DFT results

Al₁₂Ta₅Ti₃Hf₈ (No. 183); r2SCAN; formation energy from the elements: -0.4 eV/atom
Ti₅O₉ (No. 12); PBEsol; formation energy from the elements: -3.1 eV/atom; vs measured: Ti5O9 (P-1): formation enthalpy -4319.5 kJ/mol (298 K)
Se₂S (No. 14); r2SCAN; formation energy from the elements: 0.0 eV/atom
Hg₅CuCsAs₄Se₁₂ (No. 82); r²SCAN+rVV10; formation energy from the elements: -0.3 eV/atom
Ta₂SiTe₄ (No. 14); r²SCAN+rVV10; formation energy from the elements: -0.4 eV/atom
InSn2As2 (R-3m); vdW-DF3-opt2; formation energy from the elements: -0.1 eV/atom
ReErO₅ (No. 20); PBE0; formation energy from the elements: -2.4 eV/atom
Th₄Al₅ZnLa₃CaSi₆O₁₀ (No. 160); r2SCAN; formation energy from the elements: -2.3 eV/atom
CuCeLaO₄ (No. 156); r²SCAN+U; formation energy from the elements: -3.1 eV/atom
IrBeSbSe₂ (No. 29); r²SCAN+rVV10; formation energy from the elements: -0.6 eV/atom
TiLi₂O₃ (No. 167); HSE06; formation energy from the elements: -2.6 eV/atom; vs measured: TiLi2O3 (C2/c): formation enthalpy -1671 kJ/mol (298.15 K, National Bureau of Standards selected value)
Tc₅Mo₃Zr₄ (No. 187); r2SCAN; formation energy from the elements: -0.3 eV/atom
TiCuO₃ (No. 12); r²SCAN+U; formation energy from the elements: -2.2 eV/atom
Bi₃SrBa₆F₈ (No. 123); r²SCAN+rVV10; formation energy from the elements: -3.2 eV/atom
Zn₂CaSi₄As₆ (No. 149); PBEsol; formation energy from the elements: -0.1 eV/atom
BeMgO₂ (No. 122); HSE06; formation energy from the elements: -2.7 eV/atom